First-principles data

* Ti2RuGe2 (P4/mbm): r²SCAN real part ε_1 of the complex permittivity for 633 nm light 8.2, imaginary dielectric function ε_2(633 nm) 21
* Na2MoO2F4·H2O (P212121): r²SCAN+rVV10 mean atoms-in-molecules (AIM) basin volume for Na 7.9 Å³, mean atoms-in-molecules (AIM) basin volume for Mo 8.8 Å³, mean atoms-in-molecules (AIM) basin volume for O 18.0 Å³, mean atoms-in-molecules (AIM) basin volume for H 2.1 Å³, mean atoms-in-molecules (AIM) basin volume for F 14.5 Å³
* Rb4P2Se9 (C2/c): r²SCAN with spin–orbit coupling SOC-induced valence-band spin splitting 0.00 meV, α (VB spin splitting) 0.00 eV Å, CB spin splitting 0.00 meV, linear spin-splitting coefficient of the conduction band 0.00 eV Å
* Ca3Pm2UAs6 (C2/m): r²SCAN+rVV10 (remark: 4f levels left out) computed minimum direct band gap 0.60 eV, computed band gap in the presence of spin-orbit coupling 0.49 eV, computed minimum vertical band gap in the presence of SOC 0.51 eV
* SrMgCr(PO4)2 (P-1): r²SCAN+U stiffness matrix element C24 -14.1 GPa, stiffness matrix element C25 5.1 GPa, stiffness matrix element C26 12.7 GPa, stiffness matrix element C34 -3.2 GPa, stiffness matrix element C35 17.6 GPa, stiffness matrix element C36 5.0 GPa
* SrScPt (P4/nmm): r²SCAN reflectance at 450 nm 37 %, reflectance at 550 nm 52 %, reflectance at 633 nm 58 %, reflectance at 650 nm 58 %
* Rb4ZnF6 (R-3c): HSE06 computed E_g 6.93 eV
* Na2SrZn2S4 (C2/m): r²SCAN shifted to the HSE06 gap n_∞ 2.06, optical permittivity ε_opt 4.22, index of refraction n for 589 nm light 2.13, Δn (long-wavelength limit) 0.088, birefringence at a wavelength of 589 nm 0.098, Abbe number V_d 18
* Ti4NbIr3 (Pmmm): r²SCAN average Bader charge of Ti 1.37 e, average Bader charge of Nb -0.24 e, average Bader charge of Ir -1.75 e
* InVI2F (P4/mmm): r²SCAN+U+rVV10 shifted to the HSE06 gap refractive index at 589 nm (E ⊥ c) 2.84, c-axis refractive index at 589 nm 2.75
* Au7InAl2 (I4/mmm): r²SCAN V_zz(In) -0.94 ×10²¹ V/m², η_Q(In) 0.00, magnitude of the In quadrupole coupling constant 17.5 MHz, max. NQR freq. (In) 2.92 MHz, V_zz(Al) 0.88 ×10²¹ V/m², η_Q(Al) 0.00
* Bi5O7(NO3) (P2_1/c): r²SCAN atomic volume 16.6 Å^3/atom [observed: volume = 16.52 Å³/atom (210 K, diffraction)]
* Ti3RhPd2 (Pmmm): r²SCAN V_zz(Rh) -4.42 ×10²¹ V/m², η_Q(Rh) 0.65, V_zz(Pd) -2.82 ×10²¹ V/m², η_Q(Pd) 0.41, magnitude of the Pd quadrupole coupling constant 45.0 MHz, max. NQR freq. (Pd) 13.1 MHz
* Pb4LuSb3O13 (R3m): HSE06 computed E_g 2.47 eV
* TlWBr6 (C2/c): r²SCAN+U+rVV10 largest sphere-integrated spin magnetisation 0.76 μB, stabilization energy of the best altermagnetic state over the best competing magnetic state -2.8 meV per magnetic atom
* Sb2Se3 (Fdd2): GW (G0W0 from HSE06) computed E_g 0.62 eV [observed: Sb2Se3 (Pnma): band gap = 1.15 eV]
* Cr3B4 (Immm): r²SCAN shear elastic modulus 195 GPa, Young's modulus 449 GPa, transverse contraction ratio 0.15, mass density 5.77 g/cm3, bulk modulus under hydrostatic loading 205 GPa, universal anisotropy index (5G_V/G_R + K_V/K_R − 6) 0.59 [observed: density = 5.8 g/cm³ (D7b, orthorhombic, calculated from the unit cell)]
* KCrMo2O8 (P-3m1): r²SCAN+U magnitude of the Cr quadrupole coupling constant 1.18 MHz, max. NQR freq. (Cr) 0.594 MHz, V_zz(Mo) 1.41 ×10²¹ V/m², η_Q(Mo) 0.03, magnitude of the Mo quadrupole coupling constant 0.751 MHz, max. NQR freq. (Mo) 0.225 MHz
* Ca2YAu2 (P4/mbm): r²SCAN absorptive part of the interband relative permittivity at 3 eV 3.7, absorptive part of the interband relative permittivity at 5 eV 4.6
* Mg4NiAg2 (R-3m): r²SCAN average Bader charge of Mg 1.50 e, average Bader charge of Ni -1.51 e, average Bader charge of Ag -2.25 e
* Li2VO2(PO4) (Pna21): r²SCAN with spin–orbit coupling band gap E_g including spin-orbit coupling (r2SCAN) 3.55 eV
* Ca4ScHf3As8 (R-3m): r²SCAN average Bader charge of Ca 1.42 e, average Bader charge of Sc 1.68 e, average Bader charge of Hf 1.89 e, average Bader charge of As -1.63 e
* CoNiPd6 (P4/mmm): r²SCAN Co magnetic moment 2.30 μB, Ni magnetic moment 1.05 μB
* C13H15NO6 (P2_1): r²SCAN+rVV10 N 2p orbital occupancy per atom 1.9, centroid of the occupied N 2p PDOS (E_VBM = 0) -7.88 eV
* CaYMg2Au4 (P4/mmm): r²SCAN atomic volume 20.6 Å^3/atom
* Co8NiSi4B2 (I-42m): r²SCAN net magnetic moment μ 0.45 μB per atom
* La2SnO2Se3 (Pnma): r²SCAN shifted to the HSE06 gap refractive index at 589 nm for light polarized along a 2.78, refractive index along the b axis at 589 nm 3.04, c-axis refractive index at 589 nm 2.72
* Fe3Sn2 (Pnma): r²SCAN orbital-resolved DOS at E_F for Fe 3d (eV⁻¹ per Fe atom) 0.54, orbital-resolved DOS at E_F for Sn 5s (eV⁻¹ per Sn atom) 0.033, orbital-resolved DOS at E_F for Sn 5p (eV⁻¹ per Sn atom) 0.20
* Cu3HfTe4 (P-43m): r²SCAN+rVV10 DOS at E_F with SOC 0.65 per eV per atom
* ZrTi2O6 (P1): r²SCAN nearest-neighbour Ti–O distance 1.85 angstrom, nearest-neighbour Zr–O distance 2.01 angstrom
* C4H8AgBF4S2 (P-1): r²SCAN+rVV10 mass density 2.43 g/cm3
* K2CeCuCl8 (P-1): HSE06 computed E_g 2.49 eV